| crystal | space group | case | lab value | theory | remark | result |
|---|---|---|---|---|---|---|
| tetragonal Ba1 Ca1 O6 Ti2 | P4/mmm, no. 123 | - | - | LAK | doubtful | direction-averaged hole mass m_h (harmonic mean) 1.228 m_e |
| Ge2SSe | Pmn21 | - | - | PBE | - | direction-averaged hole mass m_h (harmonic mean) 0.374 m_e |
| Ca2CdSnF8 | P4mm | - | - | LDA | - | direction-averaged hole mass m_h (harmonic mean) 3.323 m_e |
| hexagonal C2 Ga1 Nb1 | P63mc, no. 186 | - | - | revTPSS | - | direction-averaged hole mass m_h (harmonic mean) 0.753 m_e |
| orthorhombic Ce2 Hf1 O6 | Immm, no. 71 | - | - | PBE | - | direction-averaged hole mass m_h (harmonic mean) 1.575 m_e |
| rock salt RbI | Fm-3m, no. 225 | at 1.5 gigapascals | RbI (Fm-3m) at ambient pressure: melting point = 920 K (evaluated literature value) | r2SCAN | - | direction-averaged hole mass m_h (harmonic mean) 1.030 m_e; temperature of fusion (T_fus) 1069 K |
| trigonal Mo2 S3 Se1 | P3m1, no. 156 | under biaxial strain of +3% in the (0001) plane | - | LDA | doubtful: the gap is so narrow that the bands may be inverted | direction-averaged hole mass m_h (harmonic mean) 0.631 m_e |
| NbVO5 | Cm | -2.4% biaxial strain in the (001) plane | - | PBE | doubtful | direction-averaged hole mass m_h (harmonic mean) 2.138 m_e |
| CdMgC2S6 | R-3 | -0.5% biaxial strain in the (0001) plane | - | r2SCAN | - | direction-averaged hole mass m_h (harmonic mean) 1.120 m_e; strain energy 0.374 meV/atom; ⟨σ_∥⟩ (tension positive) -0.583 GPa |
| GeSnSeTe | R3m | - | - | WC | - | direction-averaged hole mass m_h (harmonic mean) 0.129 m_e |
| cubic Ce1 Pd1 Sn1 | F-43m, no. 216 | - | - | r2SCAN | doubtful: the gap is so narrow that the bands may be inverted | direction-averaged hole mass m_h (harmonic mean) 0.927 m_e |
| monoclinic Mo1 O5 Zr1 | Pm, no. 6 | under biaxial strain of -2% in the (010) plane | - | PBE | - | direction-averaged hole mass m_h (harmonic mean) 1.891 m_e |
| orthorhombic Mo2 Se3 Te1 | Imm2, no. 44 | +3% equibiaxial strain in (010), other strain components zero | - | rev-vdW-DF2 | - | direction-averaged hole mass m_h (harmonic mean) 0.976 m_e; strain energy 22.10 meV/atom; ⟨σ_∥⟩ (tension positive) 5.251 GPa |
| monoclinic B3 In1 O6 | C2, no. 5 | - | - | PBE | - | direction-averaged hole mass m_h (harmonic mean) 2.722 m_e; Hill-averaged shear modulus G_H 21.75 GPa; E_Hill 60.40 GPa |
| HfSiO4 | Imm2 | at 7.5 GPa | - | LDA | - | direction-averaged hole mass m_h (harmonic mean) 2.104 m_e |
| monoclinic Ge1 O6 Si2 | C2, no. 5 | +1.6% equibiaxial strain in (100), other strain components zero | - | PBE | doubtful | direction-averaged hole mass m_h (harmonic mean) 3.502 m_e |
| orthorhombic Hf1 O5 Sc2 | Cmc21, no. 36 | - | - | WC | doubtful | direction-averaged hole mass m_h (harmonic mean) 1.191 m_e |
| Li8S3O | Pm-3m | +2.25% biaxial strain in the (001) plane, other dimensions held | - | PBE | - | direction-averaged hole mass m_h (harmonic mean) 0.800 m_e; strain energy 4.858 meV/atom; ⟨σ_∥⟩ (tension positive) 2.444 GPa |
| HfTiZr2O8 | P-42m | - | - | PBE | doubtful | direction-averaged hole mass m_h (harmonic mean) 2.432 m_e |
| monoclinic Ge3 S1 Se3 Sn1 | Pm, no. 6 | - | - | LDA | - | direction-averaged hole mass m_h (harmonic mean) 0.302 m_e; Hill-averaged shear modulus G_H 26.50 GPa; E_Hill 65.72 GPa; Poisson's ratio (Voigt–Reuss–Hill average) 0.240 |
| cubic Co1 Si1 V1 | F-43m, no. 216 | - | - | r2SCAN | doubtful | direction-averaged hole mass m_h (harmonic mean) 0.758 m_e |
| cubic Ba2BiTaO6 | Fm-3m, no. 225 | +3% [111] uniaxial strain, lateral dimensions fixed | - | PBEsol | - | direction-averaged hole mass m_h (harmonic mean) 0.369 m_e; strain energy 6.960 meV/atom; uniaxial stress (+ tensile, − compressive) 4.336 GPa |
| 33R-SiC | - | +1.6% [0001] uniaxial strain, lateral dimensions fixed | SiC (6H, P63mc): hole mass = 1 m_e (p-type, Hall measurements) | r2SCAN | - | direction-averaged hole mass m_h (harmonic mean) 0.673 m_e; strain energy 4.631 meV/atom; uniaxial stress (+ tensile, − compressive) 8.858 GPa |
| β-quartz GeO2 | - | - | - | r2SCAN | doubtful | direction-averaged hole mass m_h (harmonic mean) 3.498 m_e |